Simulation summary

Q: What does rVV10 give for rhombohedral GeAs2STe3 in R3m, #160 (remark: doubtful: so small a gap may close between the k-points)?
A: The computed band gap is 0.02 eV.

Q: What does DD-r²SCANH give for Be2SeTe in P-4m2?
A: The computed band gap is 3.07 eV.

Q: What does PBEsol+DMFT give for orthorhombic NbWAl in Imma, #74?
A: The computed band gap is 0.00 eV.

Q: What does GGA-PBEsol give for cubic Sr3GeO5 in P-43m, #215 (P = 5 GPa)?
A: The computed band gap is 2.41 eV.

Q: What does r2SCAN meta-GGA give for orthorhombic Li2SiSe3 in Imm2, #44 (at the lattice parameters of Li2GeSe3)?
A: The computed band gap is 1.20 eV.

Task: estimate the TPSS result for monoclinic Cd4Hg2S3TeSe2 in Cm, #8 (biaxially strained by -3.6% in the (001) plane, cell otherwise fixed) (remark: doubtful: the gap is so narrow that the bands may be crossed or inverted).
Answer: computed band gap 0.03 eV

Task: estimate the HSE06+D3 result for trigonal HfRuI6 in P-31m, #162 ((0001)-plane biaxial strain: -1.5%).
Answer: computed band gap 2.33 eV

Q: What does HSE06 hybrid DFT give for tetragonal TiSiO4 in I41/a, #88 (at the lattice parameters of ZrSiO4)?
A: The computed band gap is 3.82 eV.

Task: estimate the M06-SX result for tetragonal NaP3 in I4/mcm, #140.
Answer: computed band gap 1.12 eV

Task: estimate the N12 result for monoclinic Sr2CaSnTe2Se2 in P2/m, #10 ([001], [010] shear strain component = +2.4%).
Answer: computed band gap 1.69 eV

Task: estimate the DFT-LDA result for cubic Ag3PoF in Pm-3m, #221.
Answer: computed band gap 0.00 eV

Task: estimate the HSE06 hybrid DFT result for tetragonal CsRb3Pd2H8 in P-4, #81.
Answer: computed band gap 4.29 eV

Task: estimate the HSE06 hybrid DFT result for orthorhombic Zr2S in Cmcm, #63.
Answer: computed band gap 0.00 eV

Q: What does WC give for tetragonal Ba2HFCl2 in P-4m2, #115?
A: The computed band gap is 3.77 eV.

Q: What does HSE12+SOC give for tetragonal LuTi2Ga4 in I4/mmm, #139 (+3.6% strain applied along the [001] axis)?
A: The computed band gap is 0.00 eV.

Q: What does HSE06 hybrid DFT give for rhombohedral PbHg3S2Te2 in R3m, #160?
A: The computed band gap is 0.00 eV.

Task: estimate the GGA-PBEsol result for rhombohedral Hg4S2SeTe in R3m, #160.
Answer: computed band gap 0.00 eV

Task: estimate the DSH result for monoclinic Sr2WO5 in C2/c, #15 (biaxially strained by +2.4% in the (001) plane, cell otherwise fixed).
Answer: computed band gap 4.97 eV
As measured, unstrained Sr2WO5 (Pna21) has a band gap of 4.0 eV (powder, UV-vis diffuse reflectance).

Task: estimate the HSE06+D3 result for triclinic ZrSe2Cl2 in P-1, #2.
Answer: computed band gap 2.20 eV

Q: What does r²SCAN+D3(BJ) give for rhombohedral ZnSiS3 in R-3, #148?
A: The computed band gap is 2.06 eV.

Task: estimate the r2SCAN meta-GGA result for ZnGa6SnN8 in P-42m (on the lattice of ZnAl6SnN8).
Answer: computed band gap 1.58 eV

Task: estimate the GGA-PBEsol result for orthorhombic Bi2SO6 in Ccce, #68 (remark: doubtful: two programs disagree under PBEsol).
Answer: computed band gap 2.50 eV

Q: What does r²SCAN+D3(BJ) give for 3R-WS2 in R3m (+1% uniaxial strain along [11-20], other dimensions held)?
A: The computed band gap is 1.13 eV.
Experimentally, unstrained WS2 (3R, R3m) has an optical gap of 2.07 eV.

Q: What does HSE06 hybrid DFT give for tetragonal Sc3Pd2Ni in P4/mmm, #123 (-2% strain applied along the [110] axis)?
A: The computed band gap is 0.00 eV.

Q: What does GGA-PBEsol give for AuCuAl2O4 in P-6m2 (at 4 GPa)?
A: The computed band gap is 1.09 eV.

Q: What does HSEsol give for tetragonal Ba4LiZn3Ge4 in I-42m, #121?
A: The computed band gap is 0.00 eV.

Q: What does HSEsol give for hexagonal LaPtSn in P-6m2, #187 (biaxially strained by -3.6% in the (11-20) plane, cell otherwise fixed)?
A: The computed band gap is 0.00 eV.

Q: What does r²SCAN0 give for trigonal MgHg2ZnTe4 in P3m1, #156 (at the lattice parameters of CdHg2ZnTe4)?
A: The computed band gap is 1.71 eV.

Task: estimate the optB88-vdW result for orthorhombic MgGa2O4 in Cmcm, #63.
Answer: computed band gap 3.04 eV

Task: estimate the HSE06 hybrid DFT result for Ag3Al in R-3m.
Answer: computed band gap 0.00 eV

Task: estimate the HSE06 hybrid DFT result for TaPt3 in Pm-3m.
Answer: computed band gap 0.00 eV

Q: What does GGA-PBEsol give for monoclinic CoPtCu10 in C2/m, #12?
A: The computed band gap is 0.00 eV.